formula, symmetry, system, lab value, theory, remark, calculated E_g [eV]
wurtzite ZnSe, -, "(10-10) slab, 10.3 Å film", "bulk ZnSe (wurtzite, P63mc): band gap 2.8 eV (300 K, direct)", HSE06@PBE, -, 2.73
Ge2SSe, "P2_1/m, monoclinic", "two-dimensional structure, 3 layers", "bulk Ge2SSe (alloy, Pnma): band gap 1.38 eV (polarised absorption and photoreflectance)", r²SCAN+rVV10, -, 1.33
Pt2CuAl6, "P-3m1, trigonal", "(10-10) slab, 10.8 Å film", -, PBE, -, 0.00
fluorite-type ScH2, -, "(110) slab, 6.7 Å film", -, r2SCAN, -, 0.00
rock-salt BaSe, Fm-3m, "(001) surface, 16.7 Å film", "bulk BaSe (NaCl structure, Fm-3m): band gap 3.42 eV (2 K, indirect, X-Gamma)", r2SCAN, -, 2.32
HfZrSn2Se8, -, sheet, -, MS2, -, 0.00
MgZnF4, Cmmm, "(100) surface, 10.1 Å film", -, PBE0@PBE, -, 7.28
CdHgS2, "R3m, rhombohedral", -, -, PBEsol, doubtful: the gap is so narrow that the bands may be crossed or inverted, 0.08